formula	symmetry	case	measured	functional	remark	result
TaGe2	P6222	-4.5% biaxial strain in the (10-10) plane	unstrained TaGe2 (C40, P6222): band gap = 0 eV (a metal, no gap)	DFT-r2SCAN	-	calculated bandgap energy 0.00 eV
Tl₆VNbO₈	Amm2, #38	-1.6% biaxial strain parallel to (001)	-	DFT-PBE	-	total energy per atom referenced to zero strain 1.642 meV per atom; direction-averaged in-plane stress σ_ip (positive for tension) -0.668 GPa
Janus PtSSe	P3m1, #156	P3m1 atomic arrangement with 100% mixed pairs	-	rev-vdW-DF2	-	mean atomic volume 19.9 Å³ per atom
TiPtSi₂	Pm, #6	-	-	PET-OMAD-S (machine-learned potential)	without LO-TO splitting	highest-frequency Γ mode without LO–TO splitting 398 1/cm
Ti4ZrSe10	P-3m1	on the lattice of Hf4ZrSe10	-	DFT (LDA)	doubtful	DOS within ~0.4 eV of E_F 0.338 states/eV per atom
vanadous chloride	C2/m, #12	-	-	PBE+D3(BJ)	-	shortest V nearest-neighbour distance 2.448 Å; maximum first-shell V–neighbour separation r_max 2.458 Å
ZrPtSi₂	Pmn2₁, #31	-1.2% biaxial strain parallel to (010)	-	PET-OMat-S (machine-learned potential)	-	total energy per atom referenced to zero strain 3.466 meV per atom; direction-averaged in-plane stress σ_ip (positive for tension) -3.006 GPa
MgCdCo₂O₄	P3m1, #156	-	-	DFT-PBE	not the ground state	mean atomic volume 13.1 Å³ per atom
HfZrGe₂O₈	Pm, #6	-	-	SevenNet-0 (machine-learned potential)	-	shear modulus (VRH average) 48.13 GPa; Young's modulus (Voigt–Reuss–Hill average) 123.8 GPa; Poisson's ratio (Voigt–Reuss–Hill average) 0.286; polycrystalline longitudinal sound velocity 5.005 km s⁻¹; shear sound speed (polycrystalline) 2.739 km s⁻¹; elastic Debye temperature θ_D 400.4 K
ZrGe3Si2N8	Pm	-	-	DFT-r2SCAN	-	ΔE_f -0.69 eV atom⁻¹
molybdenum(IV) oxide	-	sheet	-	SevenNet-l3i5 (machine-learned potential)	-	average in-plane Young's modulus of the sheet 103.9 N/m
NaLiB2O4	I-4	at 6 GPa	-	GLLB-SC	-	calculated bandgap energy 11.25 eV
indium sesquitelluride	-	sheet, cell parameters taken from Sb₂Te₃	-	DFT-PBE	doubtful	directional harmonic mean hole mass ⟨1/m_h*⟩⁻¹ 0.255 mₑ
PtFe₅	P4/mmm, #123	-	-	DFT-PBE	-	magnetization M 2.28 Bohr magnetons per atom
Na₄OsN₂S	P4/mmm, #123	-	-	MACE-MPA-0 (machine-learned potential)	-	C11 148.4 GPa; C12 57.92 GPa; C13 18.67 GPa; C33 56.24 GPa; C44 -94.95 GPa
Hf₂ZrC₃	Cmmm, #65	-	-	DFT (LDA)	doubtful: it includes the strain energy of another functional's geometry	relative energy vs. I4/mmm ordering 0.184 meV per atom
K₅AgTe₃	P6̄2m, #189	-	-	SevenNet-l3i5 (machine-learned potential)	without LO-TO splitting	highest-frequency Γ mode without LO–TO splitting 131 1/cm
TiSn₂S₃Se₃	P3m1, #156	-2.4% equibiaxial strain in (0001), other strain components zero	-	r2SCAN+D3(BJ)	-	average distance from each atom to its closest neighbor 2.558 Å; shortest Ti nearest-neighbour distance 2.552 Å; maximum first-shell Ti–neighbour separation r_max 2.553 Å
wurtzite cadmium(II) telluride	-	+1% axial strain in the [11̄00] direction	unstrained CdTe (phase not stated): electron mass = 0.096 m_e (zone-centre band edge, estimated for 0 K)	DFT-PBEsol	-	CBM effective mass 0.06 mₑ
cubic barium zirconium oxide	-	+1% biaxial strain parallel to (111)	-	DFT-PBEsol	-	total energy per atom referenced to zero strain 2.809 meV per atom; direction-averaged in-plane stress σ_ip (positive for tension) 3.010 GPa
SnVGe2	P-4m2	-	-	DFT-PBEsol	-	DOS within ~0.2 eV of E_F 0.726 states/eV per atom; Fermi velocity averaged over the Fermi surface 2.305 10⁵ m/s; spin polarization around the Fermi energy 79.66 %; largest single-site spin moment (m_max) 0.923 μ_B
Ni₂Ge₃	P3̄m1, #164	-	-	PET-OMat-S (machine-learned potential)	-	ΔE_f -0.08 eV atom⁻¹
AlN	Fm-3m	-	AlN (P63mc): longitudinal speed of sound = 10570 m/s, transverse speed of sound = 6.27 km/s (ceramic, hot pressed, 1% porosity), Debye temperature = 1150 K (298 K)	CHGNet 0.3.0 (machine-learned potential)	-	polycrystalline longitudinal sound velocity 9.893 km s⁻¹; shear sound speed (polycrystalline) 5.787 km s⁻¹; elastic Debye temperature θ_D 939.9 K
niobium(IV) telluride	-	sheet, in-plane strain: -1.2%, biaxial	-	PET-MAD-S 1.6 (machine-learned potential)	-	total energy per atom referenced to zero strain 2.244 meV per atom; average in-plane stress σ_2D (+ tensile, − compressive) -0.764 N/m
CdO	Fm-3m	at 6 GPa	CdO (Fm-3m) at ambient pressure: volume = 12.94 Å³/atom (diffraction)	PET-OMat-S (machine-learned potential)	-	mean atomic volume 13.1 Å³ per atom
WMoGe₂Si₂	C2/m, #12	-	-	DFT-PBEsol	-	DOS within ~0.2 eV of E_F 0.138 states/eV per atom
Ge₅SiP₆	Cm, #8	+1.2% axial strain in the [100] direction	-	PBE0@PBE	-	calculated bandgap energy 1.26 eV
WSSe	P-6m2	P-6m2 order with 5% unlike pairs	-	PBE+D3(BJ)	-	configurational energy relative to the ordered P6̄m2 structure containing 30% unlike pairs -0.956 meV per atom
Rb₂PtS₂	Immm, #71	+3% equibiaxial strain in (001), other strain components zero	-	DFT-PBE	-	total energy per atom referenced to zero strain 13.88 meV per atom; direction-averaged in-plane stress σ_ip (positive for tension) 2.655 GPa
Ga3Al2B3N8	Pmm2	-	-	PBE+D3(BJ)	-	cell parameter a 2.857 Å; cell length b 6.643 Å; cell length c 10.38 Å; ρ_calc 3.436 g cm⁻³; average distance from each atom to its closest neighbor 1.625 Å
MoCSi	I4mm, #107	-1.6% biaxial strain parallel to (001)	-	PET-OMat-S (machine-learned potential)	-	total energy per atom referenced to zero strain 3.548 meV per atom; direction-averaged in-plane stress σ_ip (positive for tension) -2.324 GPa
hafnium(III) nitride	F4̄3m, #216	-	-	DFT-r2SCAN	-	DOS within ~0.2 eV of E_F 0.300 states/eV per atom; Fermi velocity averaged over the Fermi surface 7.706 10⁵ m/s